DFT results

- C22H14N2 (space group P21/c), at 1 GPa: TASK calculated band gap 2.58 eV
- Au2 Cu7 (space group P-31m): HSE calculated band gap 0.00 eV
- Cu4 Ir1 Mo1 (space group F-43m): AM05 calculated band gap 0.00 eV
- beta-O (space group R-3m): LDA+SOC calculated band gap 1.27 eV
- Al2 Co1 Pt1 (space group R3): HSE calculated band gap 0.00 eV
- Ag2 O4 Pb1 Si1 (space group I-4), at 8 GPa: GW (G₀W₀@PBEsol) calculated band gap 2.02 eV
- MgGeP2 (space group I-42d): HSE calculated band gap 2.13 eV [lab value: MgGeP2 (sphalerite, F-43m): band gap = 2.0 eV]
- Ca2PbO4 (space group I4/mmm): evGW0@r2SCAN calculated band gap 2.86 eV [lab value: Ca2PbO4 (Pbam): optical gap = 2.94 eV (from a Tauc plot, at an unstated temperature, by diffuse reflectance, on a powder)]
- Cl6 Cs2 Li1 Ti1 (space group P-3m1): PBEsol0 calculated band gap 3.26 eV
- As2 Ce1 Ru2 (space group I4/mmm), +2% biaxial strain in the (001) plane: HSE calculated band gap 0.00 eV
- Au2 Bi1 In1 Pt1 (space group P3m1): HISS calculated band gap 0.00 eV
- C10H10Br2N2Pd (space group C2/m), -3% biaxial strain in the (100) plane: TPSS calculated band gap 2.15 eV